First-principles data

Crystal & Symmetry & System & Functional & Remark & Highest phonon wavenumber at q = 0 (without LO–TO splitting) [cm⁻¹] & experiment \\
\hline
ZnPtBa & P63/mmc & - & PET-OMat-S (machine-learned potential) & without LO-TO splitting & 166 & - \\
Cu4PtTa & F-43m & - & r²SCAN & without LO-TO splitting & 387 & - \\
Hf2ZrCaO7 & C2 & -1% biaxial strain in the (001) plane & GGA-PBEsol & without LO-TO splitting & 850 & - \\
Sn2CGe & P63mc & -3.6% biaxial strain in the (10-10) plane & LDA & without LO-TO splitting & 589 & - \\
NbLiSeO6 & R3 & - & PET-OMat-S (machine-learned potential) & without LO-TO splitting & 819 & - \\
YSeI & Pmmn & -2% biaxial strain in the (001) plane & rVV10 & without LO-TO splitting & 217 & - \\
AlCr3 & Fm-3m & - & GGA-PBEsol & doubtful; without LO-TO splitting & 384 & - \\
CuPd & P4/mmm & on the lattice of AuCu & AM05 & without LO-TO splitting & 196 & - \\
chalcopyrite copper indium telluride & - & +5.4% shear strain between [110] and [001] & CHGNet 0.3.0 (machine-learned potential) & without LO-TO splitting & 141 & - \\
GaInS2 & R3m & -0.5% uniaxial strain along [0001] & r2SCAN+D3(BJ) & without LO-TO splitting & 340 & - \\
TaTiLaO6 & P-31c & +1% biaxial strain in the (0001) plane, other dimensions held & GGA-PBEsol & without LO-TO splitting & 729 & - \\
V4SiS8 & F-43m & - & PET-OMat-S (machine-learned potential) & without LO-TO splitting & 456 & - \\
Zn2BaP2 & P-3m1 & - & GGA-PBEsol & without LO-TO splitting & 296 & - \\
Y2In2AlN5 & R-3m & - & r²SCAN & without LO-TO splitting & 643 & - \\
rhombohedral BiFeO3 & R3c & -3% biaxial strain in the (0001) plane, other dimensions held & GGA-PBEsol & without LO-TO splitting & 609 & unstrained BiFeO3 (R3c): highest zone-centre phonon = 598.84 cm⁻¹ (E mode, highest Raman-active mode) \\
Cs2HgBr3Cl & Cm & - & GGA-PBEsol & doubtful: it relaxed to a cell whose proportions differ from the given one's by over 8%; without LO-TO splitting & 267 & - \\
chromium silicon telluride & R-3 & +2.4% uniaxial strain along [1-100] & rVV10 & without LO-TO splitting & 483 & CrSiTe3 (R-3): highest zone-centre phonon = 518 cm⁻¹ (at a low temperature, by Raman spectroscopy, on a single crystal) \\
Ge2PtS6 & C2/m & - & rVV10 & without LO-TO splitting & 338 & - \\
RuCaSr2O6 & I4/m & - & HSE & without LO-TO splitting & 780 & - \\
Al3CuMo4 & P3m1 & - & EAM (force field) & without LO-TO splitting & 262 & - \\
KCsS & P4/nmm & - & GGA-PBEsol & without LO-TO splitting & 188 & - \\
Fe2Pt2Co & I4mm & - & GGA-PBEsol & without LO-TO splitting & 275 & - \\
AlGa4Sb4As & I-4m2 & - & r²SCAN & without LO-TO splitting & 342 & - \\
H5NBr2 & Imm2 & at 6 GPa & PET-OMAD-S+D3(BJ) (machine-learned potential) & without LO-TO splitting & 3141 & - \\